First-principles data

W2S3Se (space group P3m1) (+2.4% biaxial strain in the (0001) plane) was studied in PBE+D3(BJ), where its average volume per atom equals 18.7 Å³ per atom.
Within DFT (PBE), molybdenum (space group Im-3m) is found to have a lattice constant a of 3.160 Å, a mass density of 10.10 g/cm^3 and a mean nearest-neighbor separation of 2.737 Å. When it is measured, a = 3.14 Å and the density is 10.22 g/cm³ (at STP).
Within r2SCAN meta-GGA, SnGe2Si5 (space group P3m1) (+1.6% biaxial strain in the (0001) plane) is found to have a density of states N(E) averaged over approximately E_F ± 0.2 eV of 0.079 states/eV per atom, an E_strained − E_unstrained of 6.294 meV per atom and an average in-plane normal stress (+ tensile, − compressive) of 2.839 GPa.
Within DFT (PBEsol), Ca2CrO4 (space group I4/mmm) (-1.5% biaxial strain in the (001) plane) is found to have a density of states N(E) averaged over approximately E_F ± 0.2 eV of 0.300 states/eV per atom, an electron spin polarization in an energy window around E_F of 86.94 % and a maximum local spin moment of 1.617 Bohr magnetons.
Fe2CoMn (space group R3m) (-1.5% biaxial strain in the (0001) plane) was studied in CHGNet 0.3.0 (machine-learned potential), where its average volume per atom equals 10.4 Å³ per atom.
Within PET-MAD-S 1.6 (machine-learned potential), H2YGaO4 (space group Pm) (-2% biaxial strain in the (001) plane) is found to have an average volume per atom of 9.4 Å³ per atom.
B1 tantalum(IV) carbide (+2% uniaxial strain along [111]) was studied in PET-MAD-S 1.6 (machine-learned potential), where its average volume per atom equals 11.2 Å³ per atom. Measurements on unstrained TaC (Fm-3m) find a volume of 11.04 Å³/atom (diffraction).
Within r2SCAN meta-GGA, MnFe2Co4Ni5 (space group Pmmm) is found to have a magnetic moment of 1.58 Bohr magnetons per atom.
Within EAM (force field), Fe2Pt3Ni3 (space group Pmm2) is found to have an average volume per atom of 12.2 Å³ per atom.
Ba2ZnWO6 (space group Fm-3m) (+1.2% uniaxial strain along [110]) was studied in DFT (PBEsol), where its average volume per atom equals 13.3 Å³ per atom. As measured, unstrained Ba2ZnWO6 (Fm-3m) has a volume of 13.37 Å³/atom (diffraction).
Ge3SiO8 (space group P2/m) was studied in DFT (PBEsol), where its lattice constant a equals 4.374 Å, its cell length b equals 2.844 Å, its cell length c equals 8.771 Å, its mass density equals 5.691 g/cm^3, its mean nearest-neighbor separation equals 1.846 Å and its β (conventional cell) equals 90.32 degrees.
Within r2SCAN meta-GGA, Ba2ZrTiO6 (space group P4/mmm) (+2% uniaxial strain along [001]) (remark: doubtful) is found to have a hole effective mass (harmonic mean over directions) of 1.440 m_e.
CsBr (space group Pm-3m) (on the lattice of TlBr) was studied in DFT (PBE), where its calculated band gap equals 4.60 eV. Experimentally, unstrained CsBr (CsCl type, Pm-3m) has a band gap of 7.3 eV (mostly low-temperature values).
Within DFT (PBE), RbH8AlN4 (space group P4/n) (remark: doubtful: it includes the strain energy of another functional's geometry) is found to have a ΔH_f of -0.63 eV/atom.
Within DFT-LDA, NaO4I (space group I41/a) (-1.2% uniaxial strain along [110]) is found to have a minimum optical phonon frequency ω_min at the Γ point (imaginary modes negative) of 91.19 cm⁻¹.
Mg2CdGeO4 (space group P4mm) (on the lattice of Mg2CdSnO4) was studied in rev-vdW-DF2, where its mean nearest-neighbor separation equals 2.059 Å and its ⟨d⟩ from the Ge site to its 4 NNs equals 2.144 Å.